r2SCAN gives AlB3O6 [Pnma] a high-frequency dielectric constant of 2.46, a frequency of the lowest Γ-point optical mode of 65 cm⁻¹ and a top of the phonon spectrum at Γ with the LO–TO correction applied of 1612 cm⁻¹.
In the lab, TlInTe2 (I4/mcm) shows a bulk modulus of 19.4 GPa (tetragonal TlSe-type (B37), powder, high-pressure synchrotron XRD). r2SCAN+rVV10 gives tetragonal TlInTe2 [I4/mcm] a compression modulus of 27 GPa.